DFT results

SrSnS<sub>3</sub> in Cmcm, no. 63 / hybrid DFT (HSE06) / lattice constant a 3.806 Å / b 12.71 Å / lattice constant c 9.490 Å
BiRhF<sub>6</sub> in R-3, no. 148 / DFT (r2SCAN) / lattice constant a 5.238 Å / lattice constant c 14.91 Å
PtNi<sub>3</sub>CuAl<sub>3</sub> in P4mm, no. 99, Co<sub>Pt</sub> defect, 1 in 4 / DFT (r2SCAN) / lattice constant a 2.886 Å / lattice constant c 11.50 Å / average of the 14 shortest interatomic distances from the doping site 2.690 Å / relative change in volume per atom -1.340 %
P<sub>2</sub>S<sub>5</sub> in C2/c, no. 15, Se<sub>S</sub> defect (site 2 of 3), 1 in 40 / HSE06+D3 / lattice constant a 12.52 Å / b 6.544 Å / lattice constant c 9.754 Å / ⟨d<sub>NN</sub>⟩ at the dopant site 2.051 Å / relative change in volume per atom 0.460 %
La2BiSbTe2 in P-4m2, Mn substituting for Bi, 1 in 4 / DFT (r2SCAN) / lattice constant a 4.443 Å / lattice constant c 9.739 Å / average of the 8 shortest interatomic distances from the doping site 3.275 Å / relative change in volume per atom -0.848 %
CuC<sub>2</sub>N<sub>3</sub> in Cmcm, no. 63, Pt<sub>Cu</sub> defect, 1 in 6 / r²SCAN+D3(BJ) / lattice constant a 3.250 Å / b 5.736 Å / lattice constant c 15.99 Å / average of the 2 shortest interatomic distances from the doping site 1.903 Å / relative change in volume per atom -2.195 %
Mg<sub>4</sub>ScSe<sub>5</sub> in I4/mmm, no. 139 / DFT (r2SCAN) / lattice constant a 3.857 Å / lattice constant c 27.64 Å
Cr<sub>2</sub>WMoC<sub>4</sub> in Pmm2, no. 25 / DFT (r2SCAN) / lattice constant a 2.737 Å / b 2.821 Å / lattice constant c 9.691 Å
GeSi5 in Amm2 / DFT (r2SCAN) / lattice constant a 6.376 Å / b 3.860 Å / lattice constant c 20.03 Å
SrPd4Si2 in P42/mnm / DFT (r2SCAN) / lattice constant a 7.954 Å / lattice constant c 3.755 Å
Sc<sub>3</sub>In<sub>3</sub>Ga<sub>2</sub>N<sub>8</sub> in P2/m, no. 10, Sn<sub>Ga</sub> defect (site 2 of 2), 1 in 4 / DFT (r2SCAN) / lattice constant a 5.540 Å / b 6.422 Å / lattice constant c 5.578 Å / average of the 6 shortest interatomic distances from the doping site 2.272 Å / relative change in volume per atom 2.605 %
Hf<sub>2</sub>CrMn<sub>3</sub> in R-3m, no. 166 / DFT-PBEsol / lattice constant a 4.960 Å / lattice constant c 11.66 Å
CaFe<sub>3</sub>O<sub>5</sub> in Cmcm, no. 63 / DFT (r2SCAN) / lattice constant a 3.035 Å / b 9.933 Å / lattice constant c 12.69 Å / density ρ 4.995 g/cm^3 / average nearest-neighbour interatomic distance 2.018 Å / average distance d<sub>avg</sub> from Ca to the 6 nearest atoms 2.357 Å; vs measured: a = 3.021, b = 10.009, c = 12.643 Å (diffraction, on the paper's own axes)
ordered Zr<sub>0.8</sub>Ti<sub>0.2</sub>In in P4/mmm, no. 123 / DFT (r2SCAN) / lattice constant a 3.113 Å / lattice constant c 22.01 Å / density ρ 7.683 g/cm^3 / average nearest-neighbour interatomic distance 3.078 Å / shortest interatomic distance d<sub>min</sub> 2.995 Å
Y<sub>5</sub>PtS<sub>4</sub> in I4/mmm, no. 139 / DFT (r2SCAN) / lattice constant a 3.939 Å / lattice constant c 28.35 Å / density ρ 5.795 g/cm^3 / average nearest-neighbour interatomic distance 2.780 Å / shortest interatomic distance d<sub>min</sub> 2.774 Å
MgCu<sub>2</sub>Se<sub>2</sub>, thin film exposing the (11-20) face, about 8 Å thick (on the ordered crystal's own axes) / DFT-PBEsol / lattice constant a 6.778 Å / b 7.025 Å / average nearest-neighbour interatomic distance 2.422 Å / z<sub>max</sub> − z<sub>min</sub> of the atomic positions 6.356 Å
Sb<sub>2</sub>Se<sub>2</sub>Te in R3m, no. 160, Bi<sub>Sb</sub> defect (next to 6 Se), 1 in 14 / r²SCAN+D3(BJ) / lattice constant a 4.122 Å / lattice constant c 29.60 Å / average of the 6 shortest interatomic distances from the doping site 2.954 Å / relative change in volume per atom 0.598 %
Ga<sub>3</sub>AlPAs<sub>3</sub> in Pmm2, no. 25, Sn<sub>Ga</sub> defect (next to 3 As and 1 P), 1 in 12 / DFT (r2SCAN) / lattice constant a 3.993 Å / b 8.024 Å / lattice constant c 5.664 Å / average of the 4 shortest interatomic distances from the doping site 2.629 Å / relative change in volume per atom 2.418 %
NiCuSn<sub>4</sub> in P4/mmm, no. 123, Al<sub>Sn</sub> defect, 1 in 16 / DFT (r2SCAN) / lattice constant a 4.431 Å / lattice constant c 6.315 Å / average of the 10 shortest interatomic distances from the doping site 2.901 Å / relative change in volume per atom -1.884 %
NbVMn<sub>2</sub> in P4/mmm, no. 123 / DFT (r2SCAN) / lattice constant a 2.957 Å / lattice constant c 5.924 Å
InAlB<sub>4</sub>N<sub>6</sub> in P3m1, no. 156, Hg<sub>In</sub> defect, 1 in 4 / DFT (r2SCAN) / lattice constant a 2.780 Å / lattice constant c 14.34 Å / average of the 4 shortest interatomic distances from the doping site 2.146 Å / relative change in volume per atom -0.626 %
Heusler VFe<sub>2</sub>Ga, Zn<sub>Ga</sub> defect, 1 in 8 / DFT (r2SCAN) / lattice constant a 5.661 Å / average of the 8 shortest interatomic distances from the doping site 2.459 Å / relative change in volume per atom -0.081 %
HfIrGe in Pnma, no. 62 / DFT (r2SCAN) / lattice constant a 6.514 Å / b 4.022 Å / lattice constant c 7.527 Å / density ρ 14.93 g/cm^3 / average nearest-neighbour interatomic distance 2.594 Å / shortest interatomic distance d<sub>min</sub> 2.491 Å; vs measured: a = 6.49, b = 4.014, c = 7.52 Å (polycrystal, 295 K, powder XRD, on the paper's own axes)
WIr<sub>2</sub>Pd in P-6m2, no. 187, Pt<sub>Pd</sub> defect, under +0.75% of biaxial strain in the (0001) plane, 1 in 9 / DFT-PBEsol / lattice constant a 2.775 Å / lattice constant c 8.851 Å / average of the 12 shortest interatomic distances from the doping site 2.786 Å / relative change in volume per atom 0.059 %